CHGNet 0.3.0 (machine-learned potential) gives Ge3Si [P21/m] an atomic volume of 22.8 Å3/atom.

SOGGA11 gives TaNi4 [I4/m, No. 87] an atomic volume of 12.8 Å3/atom.

DFT (PBEsol) gives CrCu4Rh2Pd [P-4m2] an atomic volume of 12.5 Å3/atom.

HISS+SOC predicts that PdAl2 [Fm-3m, No. 225] (at 4 GPa) has an atomic volume of 16.5 Å3/atom.

DFT (PBEsol) predicts that CrPt [P4/mmm, No. 123] (-3% uniaxial strain along [001]) has an atomic volume of 13.3 Å3/atom.

DFT (r2SCAN) gives GaCdBi2 [Fm-3m] an atomic volume of 26.5 Å3/atom.

HSE06+D3 predicts that CO2-III (remark: doubtful: two programs disagree under rVV10) has an atomic volume of 15.2 Å3/atom. In the lab, CO2 (Pa-3) shows a volume of 14.82 Å³/atom (150 K, diffraction).

PET-OMat-S (machine-learned potential) predicts that Sr3RuO6 [C2/m, No. 12] (-0.5% uniaxial strain along [100]) has an atomic volume of 15.0 Å3/atom.

DFT (r2SCAN) predicts that B6N3As2Sb [Cm, No. 8] has an atomic volume of 10.2 Å3/atom.

PET-OMat-S (machine-learned potential) predicts that Zr4Ir7Ge6 [Im-3m, No. 229] has an atomic volume of 16.4 Å3/atom.

MACE-MPA-0 (machine-learned potential) gives Co2Ni3Si10 [Immm] (+2.4% biaxial strain in the (001) plane) an atomic volume of 13.5 Å3/atom.

SOGGA predicts that ordered Ga0.625Al0.375P [Amm2, No. 38] (-1% uniaxial strain along [001]) has an atomic volume of 20.0 Å3/atom.

DFT (r2SCAN) gives hexagonal YSi2 (-2% uniaxial strain along [0001]) an atomic volume of 18.9 Å3/atom. In the lab, unstrained YSi2 (P6/mmm) shows a volume of 17.71 Å³/atom (diffraction).

AM05 gives chalcopyrite CuAlSe2 [I-42d, No. 122] an atomic volume of 21.7 Å3/atom. Experiment gives CuAlSe2 (I-42d) a volume of 21.54 Å³/atom (diffraction).

MACE-MPA-0+D3(BJ) (machine-learned potential) gives Cs4BiSbO5 [Cm] an atomic volume of 28.0 Å3/atom.

DFT (PBEsol) gives CuPS3 [P42/mnm, No. 136] an atomic volume of 20.4 Å3/atom.

SevenNet-0 (machine-learned potential) gives K3TaSeTe3 [Cmc21] (Cm order with 39% unlike pairs) an atomic volume of 38.2 Å3/atom.

HSE06+D3 predicts that In3Al3Se2Te4 [Cm, No. 8] (-1% biaxial strain in the (001) plane) has an atomic volume of 31.8 Å3/atom.

hybrid DFT (HSE06) gives Sc4RuCo [I422, No. 97] an atomic volume of 19.2 Å3/atom.

DFT (r2SCAN) predicts that Pt3AgCu4 [Pmm2, No. 25] (-2% uniaxial strain along [010]) has an atomic volume of 13.7 Å3/atom.

hybrid DFT (HSE06) gives Pb2FeH6 [Fm-3m, No. 225] an atomic volume of 10.9 Å3/atom.

LAK gives YSc2Ga2N5 [R3m, No. 160] an atomic volume of 11.5 Å3/atom.

DFT (PBEsol) gives SrRuN3 [Cmcm, No. 63] an atomic volume of 14.4 Å3/atom.

EAM (force field) gives Co6NiPd [Pm, No. 6] (Pm order with 56% unlike pairs) an atomic volume of 11.6 Å3/atom.